DFT results

Crystal, Space group, measured, Method, Result
monoclinic MgO8W2Zn, "P2, #3", -, GGA-PBE, harmonic average of the effective mass of holes over crystal directions 2.264 m₀
cubic AsNiSc, "F-43m, #216", -, mBJ, "calculated direct gap Eg,dir 1.216 eV"
tetragonal MoO12W3, "P4, #75", -, PET-OMAD-S (machine-learned potential), V/N 13.6 Å3/atom
hcp La, "P63/mmc, #194", La (Fm-3m): volume = 37.03 Å³/atom (diffraction), r²SCAN, V/N 38.0 Å3/atom